Formula & Symmetry & System & Theory & Remark & Result & lab value \\
\hline
GaAl$_{3}$Te$_{2}$Se$_{2}$ & - & nanosheet & vdW-DF2 & doubtful & electron affinity 3.40 eV & - \\
rhombohedral CdMgTe$_{2}$ & R3m & $\mathrm{Sb_{Mg}}$, under -2% of biaxial strain in the (0001) plane ({111} on the underlying cubic axes), 1 in 7 & MACE-MPA-0 (machine-learned potential) & - & substitution energy 2.85 eV & - \\
orthorhombic Al$_{6}$AgZn$_{2}$Nb$_{4}$Si$_{3}$ & Pmm2 & - & LDA (VWN) & - & density of states within about 0.4 eV of the Fermi level 0.360 states/eV per atom & - \\
FeB-type titanium monosilicide & Pnma & - & DFT (PBEsol) & - & lattice constant a 6.455 Å; lattice constant b 3.621 Å; lattice constant c 4.964 Å; density 4.348 g/cm³; mean distance to the nearest neighbour 2.468 Å; shortest distance between two atoms 2.391 Å & a = 6.55, b = 3.64, c = 4.99 Å (published cell of synthetic TiSi, on the paper's own axes), density = 4.32 g/cm³ (orthorhombic, theoretical density) \\
(110)-oriented orthorhombic TiHfGe$_{2}$Si$_{2}$ surface & F222 & 4.3 Å film & DFT (PBEsol) & - & mean distance to the nearest neighbour 2.529 Å; distance between the film's outermost nuclei 3.277 Å; shortest distance between two atoms 2.474 Å & - \\
hexagonal InPtLu & P$\bar{6}$2m & - & LAK & - & density of states within about 0.4 eV of the Fermi level 0.525 states/eV per atom & - \\
trigonal Bi$_{2}$YLi$_{3}$ & P$\bar{3}$m1 & - & DFT (PBEsol) & doubtful & density of states within about 0.2 eV of the Fermi level 0.075 states/eV per atom & - \\
TaNbC2 & P-6m2 & - & DFT (PBE) & - & lattice constant a 3.721 Å; lattice constant c 13.23 Å & - \\